Simulation summary

crystal; symmetry; system; method; remark; calculated smallest direct gap [eV]; expt.
GaAlO3; Pmn21; +1% biaxial strain in the (001) plane, other dimensions held; HSE06@PBE; -; 4.309; GaAlO3 (alloy, R-3c): band gap = 6.45 eV (film, XPS energy-loss onset)
AlN2Sc; #166; -; HSE06; -; 3.945; -
cooperite (PtS); -; +1% biaxial strain in the (001) plane; HSE06@PBE; -; 1.697; unstrained PtS (tetragonal, B17, P42/mmc): optical gap = 0.8 eV (polycrystal)
BaSeTe; #69; -0.5% biaxial strain in the (010) plane; GLLB-SC; -; 1.779; -
tetragonal O3PbTi; #99; +2.4% biaxial strain in the (100) plane; GW (G₀W₀@LDA); -; 4.167; -
O4SiTi; #150; -; PBE0; -; 6.183; -
InN4ScY2; #166; -; r2SCAN; -; 1.916; -
InGaAl2Sb4; Pm; -; HSE06@PBE; -; 0.629; -
α-OPb; #129; -; HSE06; -; 3.222; smallest direct gap = 2.84 eV (300 K, optical absorption)
AgSbO2; C2/m; -; HSE06@PBE; -; 2.730; -
O9Pb3SnZr2; #6; -; PBEsol; -; 2.728; -
NaOTl; #186; +0.5% biaxial strain in the (0001) plane; PBE0@PBE; -; 3.395; -
alpha-cristobalite O2Si; #92; -; HSE06@PBE; -; 7.640; O2Si (P42/mnm): optical gap = 8.75 eV (single crystal, 290 K, optical absorption threshold)
wurtzite BN; -; -0.75% biaxial strain in the (0001) plane; HSE06@PBE; -; 9.994; BN (hexagonal (h-BN), P63/mmc): smallest direct gap = 6.4 eV (film, 300 K, photocurrent spectroscopy)
KO2Sc; #166; -; LDA (VWN); -; 3.972; -
demicheleite-(Cl) (BiSCl); Pnma; -; HSE06; -; 2.667; band gap = 1.89 eV (experimental value quoted from Springer Materials)
wurtzite InN; P63mc; +1.6% biaxial strain in the (0001) plane; SCAN; doubtful: the gap is so narrow that the bands may be crossed or inverted; 0.126; unstrained InN (P63mc): band gap = 0.7 eV (300 K, direct)
GeHfO8Sn2; #47; +0.8% biaxial strain in the (100) plane; PBE0@PBE; -; 3.677; -
zinc-blende GaN; #216; -; GW (G₀W₀@PBE); -; 2.595; band gap = 3.24 eV (zincblende, 300 K, direct)
Al2SeS; -; sheet, on the lattice of Ga2SeS; HSE06; -; 3.491; -
CaHgOS; #186; +1.6% biaxial strain in the (0001) plane; GW (G₀W₀@PBE); -; 1.555; -
GeO3Sn; #221; -; PBEsol; -; 2.392; -
wurtzite CdSe; #186; +3% uniaxial strain along [0001], other dimensions held; HSE06@PBE; -; 1.308; unstrained CdSe (α, P63mc): band gap = 1.74 eV (298 K)
Ge2SbScTe5; #156; -0.8% uniaxial strain along [1-100]; HSE06; -; 0.638; -
C2PbSi; #156; on the lattice of SnSiC2; PBE; -; 0.596; -
AsBiF2N2; #15; -; optB88-vdW; -; 2.186; -
elpasolite F6KRb2Sc; -; -; HSEsol; -; 8.579; -
Hf4O16Si2SnTi; #115; -; PBE; -; 3.878; -
marcasite-type As2Os; -; -; HSE06; -; 1.555; -
AsGa4P3; #8; +3% uniaxial strain along [010], other dimensions held; PBE; -; 0.869; -
CdSSe2Zn2; #8; +1% uniaxial strain along [100], other dimensions held; HSE06@PBE; -; 1.810; -
wurtzite GaP; #186; +1% uniaxial strain along [11-20]; HSE06@PBE; -; 2.049; GaP (P63mc): band gap = 2.19 eV (nanostructure, film, 10 K, photoluminescence excitation)